{"formula": "SnZrS₄", "sg": "P4̄m2, No. 115", "case": "-1% uniaxial deformation along [001]", "xc": "vdW-DF2", "average volume per atom [Å^3/atom]": 25.7}
{"formula": "Sr₂SiGeH₁₂", "sg": "R3̄m, No. 166", "case": "(0001)-plane biaxial strain: +2.4%", "xc": "MACE-MPA-0+D3(BJ) (machine-learned potential)", "average volume per atom [Å^3/atom]": 10.8}
{"formula": "ordered Ba₀.₂₅Sr₀.₇₅O₂", "sg": "Fmmm, No. 69", "case": "-3% uniaxial deformation along [001]", "xc": "PBEsol", "average volume per atom [Å^3/atom]": 15.3}
{"formula": "SnZn₂Te₄", "sg": "I4̄2m, No. 121", "xc": "PBEsol", "average volume per atom [Å^3/atom]": 31.0}
{"formula": "Sn₂Fe₃", "sg": "R3̄m, No. 166", "case": "(0001)-plane biaxial strain: +3%", "xc": "PBEsol", "average volume per atom [Å^3/atom]": 16.1}
{"formula": "SnHgAg₂STe₃", "sg": "Cm, No. 8", "case": "(010)-plane biaxial strain: -1.6%", "xc": "OFR2", "average volume per atom [Å^3/atom]": 29.9}
{"formula": "Rb2KNb3O9", "sg": "P3m1", "case": "at 3 GPa", "xc": "PBEsol", "average volume per atom [Å^3/atom]": 12.9}
{"formula": "Ga₃Al₃Rh₄Ir₂", "sg": "Pmmm, No. 47", "case": "+1.6% uniaxial deformation along [100]", "xc": "CHGNet 0.3.0 (machine-learned potential)", "average volume per atom [Å^3/atom]": 13.9}
{"formula": "BeSiN2", "sg": "Pmn21", "xc": "PET-MAD-S 1.6 (machine-learned potential)", "average volume per atom [Å^3/atom]": 8.5, "measured": "BeSiN2 (Pna21): volume = 8.36 Å³/atom (diffraction)"}
{"formula": "ordered Sn₀.₂₅Ge₀.₇₅Te", "sg": "Pmmm, No. 47", "xc": "r²SCAN", "average volume per atom [Å^3/atom]": 28.0}
{"formula": "NiY₂Ge₃", "sg": "P6/mmm, No. 191", "case": "(112̄0)-plane biaxial strain: +1.5%", "xc": "PET-OMat-S (machine-learned potential)", "average volume per atom [Å^3/atom]": 20.2}
{"formula": "PbZrMg₂O₆", "sg": "R3, No. 146", "case": "(0001)-plane biaxial strain: +3%", "xc": "SCAN", "average volume per atom [Å^3/atom]": 12.1}